ordered Ge0.75Si0.25 (P3m1, trigonal) / DFT-PBEsol / volume per atom: 22.2 Å^3/atom
Ag2CdSnTe4 (I-42m), at 1 GPa / DFT-PBEsol / volume per atom: 32.1 Å^3/atom
Sc2ZnO4 (Fd-3m, cubic) / DFT (r2SCAN) / volume per atom: 11.9 Å^3/atom
MgZn2Te3 (P3m1), +1.6% biaxial strain in the (11-20) plane / DFT-PBEsol / volume per atom: 30.3 Å^3/atom
epsilon-Fe2N-type W2C, -1.5% isotropic strain within the (0001) plane / DFT-PBEsol / volume per atom: 12.2 Å^3/atom
Si-XII / DFT (r2SCAN) / volume per atom: 18.2 Å^3/atom; vs measured: Si (Fd-3m): volume = 20.02 Å³/atom (298 K, diffraction)
As2OSe2 (P4/nmm, tetragonal) / DFT (LDA) / volume per atom: 18.0 Å^3/atom
AlYBi2O6 (P4/mmm, tetragonal) / CHGNet 0.3.0 (machine-learned potential) / volume per atom: 13.7 Å^3/atom